Computed values

compound	symmetry	case	method	result	measured
Mg11CoMo12O48	C2, monoclinic	-	r²SCAN+U	V/N 36.0 A^3/atom	-
ZnFe2Mo2O10	P3m1, trigonal	-	r²SCAN+U	bulk modulus B 100 GPa	-
Sc2SnO5	P21/c, monoclinic	-	r²SCAN+rVV10	mass density 5.16 g/cm3; signed distance to the hull of all other phases (positive above) 59 meV per atom; cohesion energy 6.39 eV per atom	-
CuIr2O5	P63/mmc, hexagonal	-	r2SCAN	calculated bandgap energy 0.00 eV	-
MoCrP2	P-6m2	-	r2SCAN	V/N 14.1 A^3/atom	-
Cs2NaAlF6	Fm-3m, cubic	-	r2SCAN	bulk modulus B 44 GPa	-
Zn2ZrO4	Pc	-	r2SCAN	ΔHf -2.49 eV per atom	-
BiScIrO6	P42nm, tetragonal	-	r²SCAN+rVV10	magnetic moment per atom 0.00 Bohr magnetons per atom	-
LiCrS2	P63mc	-	r2SCAN	bulk modulus B 66 GPa	-
ordered Mg0.25Cd0.5Zn0.25SiAs2	P-4, tetragonal	-	HSE06	mass density 4.58 g/cm3; signed distance to the hull of all other phases (positive above) 7 meV per atom	-
VSeF2	P-1, triclinic	-	r²SCAN+U+rVV10	mass density 4.30 g/cm3; signed distance to the hull of all other phases (positive above) 91 meV per atom; DOS at EF 0.17 per eV per atom	-
Fe2TiO4	C2/m, monoclinic	-	HSE06	ΔHf -2.28 eV per atom	Fe2TiO4 (spinel, Fd-3m): formation enthalpy = -1501.2 kJ/mol (298 K)
SrAg2As2O7	P1	-	r2SCAN	mass density 5.46 g/cm3; cohesion energy 4.20 eV per atom	-
Y2CoNi9	Immm	-	r2SCAN	shear modulus 74 GPa; elastic modulus (E) 193 GPa	-
Li3AlSiO4(CO3)	P-1	-	HSE06	calculated minimum vertical gap between the valence and conduction bands 7.40 eV; mass density 2.66 g/cm3	-
MgSiO3	Cmme, orthorhombic	-	r2SCAN	V/N 14.0 A^3/atom	MgSiO3 (Pbca): volume = 10.41 Å³/atom (diffraction)
Sr4O2(SO4)S	P1	-	r2SCAN	V/N 17.7 A^3/atom	-
MnGe	P6/mmm, hexagonal	-	r2SCAN	max. atomic moment 2.43 Bohr magnetons; volume magnetization μ0M 0.85 T; absolute spin polarisation at the Fermi level 27 %; energy change from FM to the most stable non-FM ordering 41 meV per magnetic atom	MnGe (B20 cubic, P213): ordered moment = 1.83 μB (for Mn, 10 K, neutron powder diffraction); MnGe (cubic B20 (FeSi type), P213): saturation moment per atom = 1 μB (ceramic, high-field magnetisation)
NbSn2	Fddd, orthorhombic	nonmagnetic calculation	r2SCAN	mass density 8.12 g/cm3; cohesion energy 4.43 eV per atom; DOS at EF 0.535 per eV per atom	NbSn2 (Fddd): density = 8.08 g/cm³
Sr7Al6ZrO18	R-3, rhombohedral	-	r2SCAN	calculated bandgap energy 4.00 eV	-
Al2SnO5	Cmcm	-	r²SCAN+rVV10	V/N 10.9 A^3/atom	-
Mg2InSbN4	Pmn21, orthorhombic	-	r²SCANh	magnetic moment per atom 0.00 Bohr magnetons per atom	-
Re	Im-3m	-	r2SCAN	mass density 20.84 g/cm3; cohesion energy 7.27 eV per atom; DOS at EF 0.925 per eV per atom	Re (P63/mmc): cohesive energy = 186.1 kcal/mol (heat of atomization); Re (hcp, P63/mmc): density = 21.03 g/cm³
Hf2VRu3	P-3m1, trigonal	-	r2SCAN	mass density 12.46 g/cm3; signed distance to the hull of all other phases (positive above) 70 meV per atom; cohesion energy 6.66 eV per atom; DOS at EF 0.47 per eV per atom	-